1. Hf2TiNiSi4 (Pm): TPSS density of states within about 0.2 eV of the Fermi level 0.551 states/eV per atom
2. NaCl-type TmSb: r2SCAN+D4 volume 29.6 Å³/atom; vs measured: volume = 29.65 Å³/atom (diffraction)
3. TiTaNb2Co8 (R3m), -3% biaxial strain in the (0001) plane: MACE-MPA-0 (machine-learned potential) energy relative to the unstrained cell 25.77 meV/atom, mean in-plane stress, positive in tension -11.48 GPa
4. MgZn3O4 (I-42m), +1.5% biaxial strain in the (100) plane: HSE06@PBE theoretical smallest direct gap 2.915 eV; vs measured: Mg0.25Zn0.75O (alloy, wurtzite, P63mc): band gap = 3.8 eV (film, 300 K, optical absorption)